HSE06 run on C14 Laves phase ScTc2 in P63/mmc, (10-10) surface, 4.5 Å film finished: work function φ = 3.64 eV
MACE-MPA-0 (machine-learned potential) run on tetragonal MgLaY in No. 107, substitutional In impurity at the Mg site, 1 in 9 finished: substitution energy = -0.83 eV
vdW-DF-cx run on tetragonal Ni3GeSe4(100) surface in No. 121, 10.7 Å film (remark: doubtful: it includes the strain energy of another functional's geometry) finished: surface energy γ = 0.69 J/m²
PBEsol run on Pd3Cu in Pm-3m, (311) surface, 11.5 Å film finished: calculated energy gap = 0.00 eV
mBEEF run on Hf3Ti2N5 in I4/mmm finished: DOS near EF (about ±0.2 eV) = 0.393 states/eV per atom
PBEsol run on triclinic CsVS3(110) surface in No. 2, 9.9 Å film finished: max. atomic spin moment ms = 0.529 μB
r2SCAN run on LiAlSe2 in Pna21 finished: calculated energy gap = 3.81 eV [experiment: band gap = 3.6 eV (powder, optical band gap)]
r2SCAN run on orthorhombic AgCu9(100) surface in No. 65, 5.5 Å film finished: surface energy γ = 1.60 J/m²
r²SCAN+SOC run on IrRhAl4 in C2/m, (010) surface, 7.1 Å film finished: work function φ = 4.52 eV
PET-OMat-S (machine-learned potential) run on Hf6PdIn2 in P-62m, Cd substituting for In, 1 in 6 finished: substitution energy = 0.67 eV
PBEsol run on rhombohedral Co2Ag3Cu3 in No. 166, substitutional Ni impurity at the Cu site (next to 6 Co and 6 Cu), 16.7% Ni finished: DOS near EF (about ±0.4 eV) = 0.740 states/eV per atom, spin polarisation near the Fermi level = -59.08 %, max. atomic spin moment ms = 1.754 μB
r2SCAN run on orthorhombic Hf2ZrCoCu2Al3(010) surface in No. 38, 5.6 Å film finished: surface energy γ = 2.22 J/m²
OFR2 run on monoclinic HfTa5C6 in No. 12, substitutional Sn impurity at the Ta site (site 3 of 3), 1 in 15 (remark: doubtful) finished: DOS near EF (about ±0.4 eV) = 0.270 states/eV per atom
rev-vdW-DF2 run on TiAg4 in I4/m, (100) surface, 16.1 Å film finished: work function φ = 4.64 eV
PBEsol run on Sb2Se3, ultrathin sheet finished: harmonic average of the effective mass of holes over crystal directions = 0.553 m_0
EAM (force field) run on monoclinic Co2PtNi8(001) surface in No. 12, 10.7 Å film finished: surface energy γ = 2.25 J/m²